First-principles data

| Formula | Symmetry | System | Functional | Remark | Result | measured |
|---|---|---|---|---|---|---|
| PtRhAl₂ | I4̄m2, tetragonal | - | MS-PBEl | - | formation energy -0.9 eV per atom | - |
| Ca4Au4As3P | Fmm2 | - | GGA-PBEsol | - | longitudinal speed of sound in a polycrystal 3.785 km/s; transverse speed of sound in a polycrystal 1.970 km/s; elastic Debye temperature 235.1 K | - |
| MgTiIrGa | F4̄3m, cubic | - | r²SCAN | - | lowest optical phonon at the zone centre (negative if imaginary) 154.3 cm⁻¹ | - |
| ordered LiIn₀.₅Ga₀.₅S₁.₅Se₀.₅ | P1, triclinic | - | r²SCAN | - | hole mass (harmonic mean over directions) 0.646 m_e; highest zone-centre vibration of the computed cell 379.3 cm⁻¹; energy of mixing from Li2In2S3Se and Li2Ga2S3Se in the C2 structure 1.461 meV/atom | - |
| HfMoSi2C4 | P3m1 | - | PBEsol+DMFT | - | calculated band gap 0.0 eV | - |
| T′-La2CuO4 | I4/mmm | - | GGA-PBEsol | without LO-TO splitting | highest zone-center phonon 484 cm⁻¹ | La2CuO4 (Cmce): highest zone-centre phonon = 684 cm⁻¹ (10 K, infrared reflectance with Kramers-Kronig analysis) |
| ordered AlP₀.₂₅As₀.₇₅ | Pmm2, orthorhombic | -4.5% strain applied along the [001] axis | r²SCAN | - | lowest optical phonon at the zone centre (negative if imaginary) 97.11 cm⁻¹; mean lattice thermal conductivity at 300 K 57.75 W/(m K); mean lattice thermal conductivity at 300 K with a single isotope of each element 57.75 W/(m K) | - |
| ScTiW₄ | F4̄3m, cubic | - | r²SCAN | - | volume 18 Å³ per atom | - |
| CrB-type YSi | Cmcm, orthorhombic | -1.5% strain applied along the [010] axis | WC | - | calculated band gap 0.0 eV | unstrained YSi (Cmcm): band gap = 0 eV (metallic, no gap) |
| TiTaNbAl | F-43m | on the lattice of TiTaMoAl | r²SCAN | - | mean distance to the nearest neighbour 2.767 Å; mean distance from the Nb site to its 8 nearest neighbours 2.767 Å | - |
| PdAuPtSn₂ | P3m1, trigonal | - | r²SCAN | - | density 12.46 g/cm³; mean distance to the nearest neighbour 2.713 Å; lattice constant a 4.455 Å; lattice constant c 5.705 Å; mean distance from the Pt site to its 11 nearest neighbours 2.891 Å | - |
| PbGe8Si3 | P3m1 | at 2 GPa | r²SCAN | - | lowest optical phonon at the zone centre (negative if imaginary) 32.68 cm⁻¹ | - |
| CuAl₄ | R3̄m, rhombohedral | using the AgAl₄ cell parameters | r²SCAN | - | mean distance to the nearest neighbour 2.729 Å; mean distance from the Cu site to its 12 nearest neighbours 2.753 Å | - |
| VMo₂ | Cmcm, orthorhombic | - | SCAN | - | density of states within about 0.2 eV of the Fermi level 0.538 states/eV per atom | - |
| ordered Mg₀.₅Cd₀.₅S₀.₅Se₀.₅ | P3m1, trigonal | - | GGA-PBEsol | - | volume 25 Å³ per atom | - |
| Nb3Ir | Pm-3n | - | LDA | - | volume 16 Å³ per atom | volume = 16.89 Å³/atom (diffraction) |
| stannite Cu2CdSiTe4 | I-42m | +1% biaxial strain in the (110) plane | r²SCAN | - | strain normal to the (110) plane -0.751 % | - |
| ordered Ga₀.₂₅Al₀.₇₅Sb₀.₇₅As₀.₂₅ | R3m, rhombohedral | - | HSE | - | electron effective mass 0.11 electron masses | - |
| Pt₂CuAl₄ | P4/mmm, tetragonal | - | HSE | - | calculated band gap 0.0 eV | - |
| ordered Mg₀.₂₅Zn₀.₂₅Cd₀.₅S₀.₂₅Te₀.₇₅ | Pm, monoclinic | - | HSE | - | calculated band gap 1.3 eV | - |
| TiCuAl₂ | I4̄m2, tetragonal | - | PET-OMat-S (machine-learned potential) | - | bulk modulus 102 GPa | - |
| InGa₅Sb₆ | P4̄m2, tetragonal | - | LDA | doubtful: it includes the strain energy of another functional's geometry | formation energy -0.1 eV per atom | - |
| NaBaBO₃ | C2/m, monoclinic | - | GGA-PBEsol | - | lowest optical phonon at the zone centre (negative if imaginary) 82.39 cm⁻¹; mean electronic relative permittivity 3.184; long-wavelength refractive index (mean over directions) 1.784 | - |
| Pb2SnNbO6 | R3m | - | HSE03 | - | calculated band gap 0.0 eV | - |
| Na₂LiRhCl₆ | R3, rhombohedral | - | vdW-DF | without LO-TO splitting | highest zone-center phonon 300 cm⁻¹ | - |
| ordered In₀.₆Ga₀.₄As₀.₂Sb₀.₈ | R3m, rhombohedral | -0.75% strain applied along the [0001] axis | r²SCAN | - | volume 31 Å³ per atom | - |
| ordered MgZnSn₀.₅Ge₀.₅O₄ | C2/m, monoclinic | - | r²SCAN | - | mean distance from Sn to its 6 nearest neighbours 2.062 Å; mean distance from Ge to its 6 nearest neighbours 1.937 Å | - |
| Zn₆SeSTe₄ | I222, orthorhombic | ε_biax = -2.4% in the (010) plane | Stillinger-Weber (force field) | doubtful: it relaxed to a cell whose proportions differ from the given one's by over 8% | lowest optical phonon at the zone centre (negative if imaginary) 46.43 cm⁻¹ | - |
| BeAg₂TiSe₄ | I4̄2m, tetragonal | using the BeAg₂TiS₄ cell parameters | r²SCAN | doubtful | mean electronic relative permittivity 9.259; long-wavelength refractive index (mean over directions) 3.043 | - |
| Ag₅BiF₈ | C2/m, monoclinic | - | PET-MAD-S 1.6 (machine-learned potential) | - | formation energy -1.5 eV per atom | - |
| Ti₄TaAg₃Al₂ | P4mm, tetragonal | - | AM05 | - | density of states within about 0.2 eV of the Fermi level 1.056 states/eV per atom | - |
| AgMgCuS₂ | Pccm, orthorhombic | at 1.5 gigapascals | r²SCAN | - | lowest optical phonon at the zone centre (negative if imaginary) 18.50 cm⁻¹ | - |